Computed values

hexagonal Al₂SeS (#187) by PBE+D4 -> volume 22.8 Å³ per atom
tetragonal Ge₉Si (#119) by DFT-PBEsol -> volume 22.5 Å³ per atom
trigonal GeBi₄Te₇ (#164), at 4 GPa by rVV10 -> volume 31.9 Å³ per atom
ZrN (P63/mmc) by PET-OMAD-S (machine-learned potential) -> volume 11.7 Å³ per atom [measured: ZrN (Fm-3m): volume 11.99 Å³/atom (diffraction)]
hexagonal LaCl₃ by DFT (r2SCAN) -> volume 26.8 Å³ per atom
monoclinic CuGaW₂O₈ (#15) by DFT-PBEsol -> volume 10.7 Å³ per atom
tetragonal ZrCd₂ (#139), -1.5% biaxial strain in the (001) plane by DFT-PBEsol -> volume 20.2 Å³ per atom
orthorhombic perovskite KNbO₃ by DFT-PBEsol -> volume 12.8 Å³ per atom [measured: volume 12.94 Å³/atom (diffraction)]
cubic Ga₄As₃P (#215) by GFN1-xTB (tight binding) -> volume 23.6 Å³ per atom
orthorhombic BiNbSe₄ (#65) by DFT-PBE -> volume 29.1 Å³ per atom
HfSiO4 (R-3m) by DFT-PBEsol -> volume 9.2 Å³ per atom [measured: HfSiO4 (I41/amd): volume 10.73 Å³/atom (diffraction)]
rhombohedral InGaO₃ (#148), +2% biaxial strain in the (0001) plane by PBEsol+D3(BJ) -> volume 11.4 Å³ per atom [measured: unstrained InGaO3 (P63/mmc): volume 11.42 Å³/atom (diffraction)]
zinc blende GaP (#216) by DFT-PBEsol -> volume 20.6 Å³ per atom [measured: volume 20.24 Å³/atom (diffraction)]
trigonal PbWS₃Se (#156) by rev-vdW-DF2 -> volume 21.8 Å³ per atom
rhombohedral ScBi₂AlO₆ (#146) by DFT-PBE -> volume 12.8 Å³ per atom
GaAlAs2 (P3m1) by GFN1-xTB (tight binding) -> volume 22.8 Å³ per atom
La2MoN2O2 (P-6m2), at 20 GPa by DFT-PBEsol -> volume 13.4 Å³ per atom
Sr3HfTi2O9 (Cmmm) by SevenNet-0 (machine-learned potential) -> volume 12.9 Å³ per atom
trigonal Au₃InSn₄ (#164) by DFT-PBEsol -> volume 24.1 Å³ per atom
rhombohedral Nb₅CN₄ (#166), at 9 GPa by DFT-PBEsol -> volume 10.3 Å³ per atom
tetragonal Hf₂Ni₂Al (#127), +0.8% biaxial strain in the (001) plane by DFT-PBE -> volume 16.2 Å³ per atom
orthorhombic Hf₂ZrNbO₈ (#38), +0.75% uniaxial strain along [100] by PET-OMat-S (machine-learned potential) -> volume 11.2 Å³ per atom
monoclinic Ga₃AlP₂As₂ (#6), -0.8% biaxial strain in the (001) plane by DFT (LDA) -> volume 20.7 Å³ per atom
monoclinic Ba₂LaNbO₆ (#12), -3% biaxial strain in the (001) plane by DFT-PBEsol -> volume 15.4 Å³ per atom [measured: unstrained Ba2LaNbO6 (C2/m): volume 16.10 Å³/atom (diffraction)]